{"formula": "Cs2SnI6", "sg": "Fm-3m", "xc": "r²SCAN0", "remark": "without LO-TO splitting", "highest phonon wavenumber at q = 0 (without LO–TO splitting) [1/cm]": 167}
{"formula": "perovskite KCoF₃", "sg": "Pm3̄m, no. 221", "xc": "PET-OMat, harmonic, on a structure that the potential relaxed and DFT didn't", "remark": "without LO-TO splitting", "highest phonon wavenumber at q = 0 (without LO–TO splitting) [1/cm]": 391, "observed": "highest zone-centre phonon 422.9 cm⁻¹ (infrared reflectivity fit)"}
{"formula": "rutile MnF2", "sg": "P42/mnm", "xc": "OFR2", "remark": "without LO-TO splitting", "highest phonon wavenumber at q = 0 (without LO–TO splitting) [1/cm]": 464, "observed": "highest zone-centre phonon 480.5 cm⁻¹ (rutile, antiferromagnetic, 5 K, Raman scattering)"}
{"formula": "FePS3", "sg": "C2/m", "xc": "AM05", "remark": "it relaxed far from the starting structure; without LO-TO splitting", "highest phonon wavenumber at q = 0 (without LO–TO splitting) [1/cm]": 559, "observed": "highest zone-centre phonon 580 cm⁻¹ (at room temperature, by Raman scattering, on a single crystal)"}
{"formula": "ZrSnS₃", "sg": "Pnma, no. 62", "xc": "HSEsol", "remark": "without LO-TO splitting", "highest phonon wavenumber at q = 0 (without LO–TO splitting) [1/cm]": 347, "observed": "highest zone-centre phonon 331.5 cm⁻¹ (single crystal, 5 K, Raman)"}
{"formula": "KCl", "xc": "optB86b-vdW", "remark": "without LO-TO splitting", "highest phonon wavenumber at q = 0 (without LO–TO splitting) [1/cm]": 150, "observed": "highest zone-centre phonon 145.4 cm⁻¹"}
{"formula": "PtSe₂", "sg": "P3̄m1, no. 164", "xc": "PBEsol, harmonic, on the crystal relaxed again in that", "remark": "relaxed again to a c axis 8% shorter than its ground state's; without LO-TO splitting", "highest phonon wavenumber at q = 0 (without LO–TO splitting) [1/cm]": 217}
{"formula": "chalcopyrite-type ZnGeP₂", "xc": "PBEsol, harmonic, on the crystal relaxed again in that", "remark": "without LO-TO splitting", "highest phonon wavenumber at q = 0 (without LO–TO splitting) [1/cm]": 387, "observed": "highest zone-centre phonon 399 cm⁻¹ (optical phonon spectroscopy)"}
{"formula": "α-KHF2", "sg": "I4/mcm", "xc": "AM05", "remark": "without LO-TO splitting", "highest phonon wavenumber at q = 0 (without LO–TO splitting) [1/cm]": 1606, "observed": "highest zone-centre phonon 1450 cm⁻¹ (infrared absorption between 90 and 293 K)"}
{"formula": "zircon-type TbPO₄", "xc": "HSE06+D3", "remark": "without LO-TO splitting", "highest phonon wavenumber at q = 0 (without LO–TO splitting) [1/cm]": 1089, "observed": "highest zone-centre phonon 1049 cm⁻¹ (zircon, single crystal, 298 K, highest Raman-active mode, B1g internal; 11 of 12 expected Raman modes observed, polarized Raman)"}
{"formula": "double perovskite Cs₂NaFeCl₆", "xc": "r²SCAN+D4", "remark": "without LO-TO splitting", "highest phonon wavenumber at q = 0 (without LO–TO splitting) [1/cm]": 291, "observed": "highest zone-centre phonon 299.7 cm⁻¹ (single crystal, 110 K, polarised Raman scattering)"}
{"formula": "mcconnellite (CuCrO₂)", "xc": "LDA", "remark": "without LO-TO splitting", "highest phonon wavenumber at q = 0 (without LO–TO splitting) [1/cm]": 732, "observed": "highest zone-centre phonon 703 cm⁻¹ (3-layer polytype, powder, Raman)"}